We ran r²SCAN on SrCu4As2 [R-3m, no. 166] and found that its volume is 16.8 Å³ per atom. Experimentally, it has a volume of 17.08 Å³/atom (diffraction).
We ran r²SCAN on HoIrSn [P-62m, no. 189] and found that its volume is 20.7 Å³ per atom.
We ran r²SCAN on Na3LaP2 [P-3m1, no. 164] and found that its volume is 22.5 Å³ per atom.
When Pt2Bi3Te [P-3m1, no. 164] is calculated with r²SCAN+rVV10, the volume is 26.4 Å³ per atom.